HSE06 run on HfPd3Al2 [P-3m1] (remark: doubtful: it includes the strain energy of another functional's geometry) finished: enthalpy of formation = -0.97 eV per atom
HSE06 run on ZnInAl10 [C2/m] (remark: doubtful: it includes the strain energy of another functional's geometry) finished: enthalpy of formation = 0.07 eV per atom
SCAN+rVV10 run on Sr2CaMgCl8 [Immm] finished: enthalpy of formation = -2.63 eV per atom
PET-MAD-S 1.6 (machine-learned potential) run on NbSn2 [Fddd] finished: enthalpy of formation = -0.11 eV per atom
PET-OMat-S (machine-learned potential) run on SrHfSb2 [R-3m] finished: enthalpy of formation = -0.72 eV per atom
PBEsol run on Pd2Co2Ni2Si2Ge [Pm] finished: enthalpy of formation = -0.50 eV per atom
r²SCAN run on HfAuAl [P-62m] finished: enthalpy of formation = -0.63 eV per atom
r²SCAN run on Ag6SiSO8 [I41/amd] finished: enthalpy of formation = -1.11 eV per atom
PBEsol run on W2Mo4C5Si [P3m1] finished: enthalpy of formation = -0.18 eV per atom
SevenNet-l3i5 (machine-learned potential) run on Nb12Ga6B5C [P-31m] finished: enthalpy of formation = -0.52 eV per atom
PBEsol run on W5Ta2Mo2 [Immm] finished: enthalpy of formation = -0.11 eV per atom
N12 run on YRh2Sn [P63/mmc] (remark: doubtful: it includes the strain energy of another functional's geometry) finished: enthalpy of formation = -0.78 eV per atom
r2SCAN+D3(BJ) run on α-SnO [P4/nmm] finished: enthalpy of formation = -1.43 eV per atom [expt.: formation enthalpy -285.8 kJ/mol (298 K, Barin thermochemical tables)]
PBEsol run on MgY4Te5 [I4/m] finished: enthalpy of formation = -1.25 eV per atom
SevenNet-0 (machine-learned potential) run on Fe2S3 [R-3c] (remark: doubtful: it relaxed to a cell whose proportions differ from the given one's by over 8%) finished: enthalpy of formation = -0.43 eV per atom
vdW-DF3-opt2 run on YAgAl [P-62m] (remark: doubtful: it includes the strain energy of another functional's geometry) finished: enthalpy of formation = -0.46 eV per atom